Calculated properties

compound & space group & case & functional & electron affinity [eV] & observed \\
\hline
GeSeSn2Te2 (11-20) surface & P3m1 & slab thickness = 8.5 Å & HSE06@PBE & 3.9 & - \\
α-HO2Sc (010) surface & Pnma & slab thickness = 4.9 Å & DFT-LDA & 2.2 & - \\
Al2PSb (11-20) surface & R3m & slab thickness = 4.1 Å & DFT-LDA & 3.9 & - \\
diamond-cubic Ge (001) surface & Fd-3m & H-capped slab of thickness 8.5 Å & GGA-PBEsol & 3.6 & - \\
HfO4Si (010) surface & Cmmm & slab thickness = 9.8 Å & r²SCAN & 5.4 & - \\
Mg2O3Zn (11-20) surface & P-3m1 & slab thickness = 6.0 Å & GGA-PBEsol & 3.5 & - \\
NaAlO2 & Pna21 & (010) surface, 3.5 Å film & GGA-PBEsol & 2.8 & - \\
BiClSe (001) surface & Pnma & slab thickness = 11.7 Å & HSE06@PBE & 4.2 & - \\
Hg2ZnSTe2 & Imm2 & (010) surface, 6.6 Å film & GGA-PBEsol & 4.3 & - \\
Al3N2As & P3m1 & (11-20) surface, 6.5 Å film & GGA-PBE & 3.9 & - \\
Mg2S3Sn (10-10) surface & P-3m1 & slab thickness = 9.8 Å & optB86b-vdW & 3.5 & - \\
In3PAsSb & Imm2 & (100) surface, 8.7 Å film & GGA-PBEsol & 4.1 & - \\
MgO2Zn (110) surface & P4/mmm & slab thickness = 4.2 Å & PBE+D3 & 3.0 & - \\
BInP2 (11-20) surface & R3m & slab thickness = 7.2 Å & PBE+D3(BJ) & 4.4 & - \\
MgO2 (11-20) surface & R-3m & slab thickness = 4.8 Å & r²SCAN & 1.9 & - \\
CGe5Si2 (11-20) surface & P3m1 & slab thickness = 9.4 Å & GGA-PBEsol & 4.6 & - \\
AlBN2 (11-20) surface & P3m1 & slab thickness = 8.6 Å & PBE+D4 & 2.4 & - \\
Sb2Te3 & R-3m & sheet, 1 layer & HSE & 4.1 & - \\
Al5As3PSb (010) surface & Cm & slab thickness = 8.1 Å & HSE06@PBE & 3.9 & - \\
AsGa5Sb4 (100) surface & I-4m2 & slab thickness = 8.7 Å & GGA-PBE & 4.1 & - \\
orthorhombic N5Ta3 (001) surface & - & slab thickness = 15.4 Å & HSE06@PBE & 3.0 & - \\
InGa2Sb3 & I-4m2 & (100) surface, 8.9 Å film & HSE & 3.7 & - \\
AlO4Ta (110) surface & I41md & slab thickness = 9.2 Å & vdW-DF-C09 & 5.0 & - \\
GaInN2 (110) surface & I-42d & slab thickness = 6.8 Å & PBE0@PBE & 4.3 & - \\
MoSSe & Cm & sheet, 1 layer & rev-vdW-DF2 & 4.2 & - \\
CdSe2Zn (11-20) surface & R3m & slab thickness = 8.3 Å & PBEsol+D3(BJ) & 4.0 & - \\
AuRbS (100) surface & Cmcm & slab thickness = 13.2 Å & PBEsol+D3(BJ) & 2.5 & - \\
rock salt SrTe (110) surface & Fm-3m & slab thickness = 9.4 Å & vdW-DF & 1.9 & SrTe (Fm-3m): electron affinity = 2.4 eV (temperature dependence of conductivity and thermionic emission) \\
AgHF2 & R-3m & (10-10) surface, 8.9 Å film & GGA-PBE & 5.4 & - \\
monoclinic O2Zr (010) surface & - & slab thickness = 5.2 Å & PBE0@PBE & 1.0 & O2Zr (phase not stated): electron affinity = 2.07 eV \\
BaLi2Si (100) surface & Pmmn & slab thickness = 4.7 Å & GGA-PBE & 2.3 & - \\
Mo2S6W & Cm & 2D form, 1L & DFT-LDA & 4.4 & - \\